Calculated properties

Formula & Space group & Case & Theory & Result & experimental value \\
\hline
trigonal HfMoSe3Te & P3m1 & +3% biaxial (0001) strain at constant perpendicular cell length & rev-vdW-DF2 & computed E$_{g}$ 0.00 eV & - \\
HfVN$_{2}$ (hafnium vanadium nitride) & P4/mmm & - & LAK & N(E) within ~0.2 eV of E$_{F}$ 0.263 states/eV per atom; average v$_{F}$ 6.034 10⁵ m/s; spin polarization near the Fermi level 26.92 %; largest atomic spin magnetic moment 1.837 Bohr magnetons & - \\
ScAlO$_{3}$ (scandium aluminum oxide) & R$\bar{3}$c & - & MACE-MPA-0 (machine-learned potential) & cell volume per atom 9.6 A^3/atom & ScAlO3 (Pnma): volume 9.30 Å³/atom (293 K, diffraction) \\
ordered Ga$_{0.4}$Al$_{0.6}$As & R3m & (10$\bar{1}$0) biaxial strain, ε = -3% & PET-OMat-S (machine-learned potential) & cell volume per atom 22.7 A^3/atom & - \\
GeO$_{4}$Ti & P321 & - & HSE03 & computed E$_{g}$ 5.23 eV & - \\
CuGaS$_{2}$ (copper gallium sulfide) & P6$_{3}$/mmc & - & MS2 & CBM effective mass 0.30 mₑ & CuGaS2 (I-42d): electron mass 0.13 m_e (phase-shift-difference) \\
SrO$_{2}$ (strontium oxide) & I4/mmm & - & r2SCAN+rVV10 & cell volume per atom 13.7 A^3/atom & volume 13.76 Å³/atom (diffraction) \\
Bi$_{2}$Te$_{3}$ (bismuth telluride) & - & atomically thin sheet, uniaxially strained by +1% along a shortest lattice vector & HSE06@PBE & valence band maximum below the vacuum level 5.61 eV & - \\